First-principles data

Sr3WO6 in R-3, no. 148, (01-12) surface plane by r2SCAN+rVV10 => surface formation energy 1.05 J/m^2
Rh2CuSb in Fm-3m, no. 225 by r2SCAN+rVV10 => spin polarization of the current (negative for minority spin) 12 %, root-mean-square Fermi speed ⟨v_F²⟩^(1/2) 4.73 10⁵ m/s, smallest unscreened plasma frequency for any polarisation direction 5.11 eV, ρ × λ 11.2 10⁻¹⁶ Ω m², product of bulk resistivity and mean free path along the most favourable axis 11.2 10⁻¹⁶ Ω m², worst-axis ρλ product 11.2 10⁻¹⁶ Ω m²
Sr7CuZr8(BO3)16 in P1, no. 1 by r2SCAN0 => mean atomic volume 11.8 Å3/atom
Sr23GeNb4O32 in Cm by DFT-r2SCAN => E_form -2.94 eV per atom
KAg2SbS4 in I-42m, no. 121 by r2SCAN+rVV10 => mean atomic volume 24.6 Å3/atom; vs expt.: volume 25.01 Å³/atom (diffraction)
CuCd2GaSe4 in Pmn21 by DFT-r2SCAN => E_form -0.65 eV per atom
CdZn4Se5 in I-4, no. 82, (210) surface plane by r2SCAN+rVV10 => surface formation energy 0.53 J/m^2
TaB in I4_1/amd, no. 141, (112) surface plane by DFT-r2SCAN => work function 4.35 eV; vs expt.: TaB (Cmcm): work function 2.9 eV
tetragonal Mn3Ge, (111) surface plane by DFT-r2SCAN => surface formation energy 1.42 J/m^2
SrGaSbO5 in C2/c, no. 15 by DFT-r2SCAN => E_form -2.26 eV per atom
Ti2SiC in P63/mmc, interstitial S by DFT-r2SCAN (remark: with the framework broken) => binding energy E_b of one inserted S atom -0.92 eV
HfTi7V16O56 in R-3, no. 148 by DFT-r2SCAN => E_form -2.77 eV per atom
MgTiN2 in I-42d, elements: metals by DFT-r2SCAN => formation energy E_f of the most favorable swap defect between two different elements 1.11 eV
Zr4NbTe4 in I4/m, (210) surface by DFT-r2SCAN => work function 3.46 eV
ZrTiNbN4 in Amm2, neutral N vacancy by DFT-r2SCAN => change in total supercell magnetisation on introducing a vacancy 0.00 Bohr magnetons
CaZn2As2 in P-3m1, no. 164, V_Zn^{0} by DFT-r2SCAN => change in total supercell magnetisation on introducing a vacancy 0.00 Bohr magnetons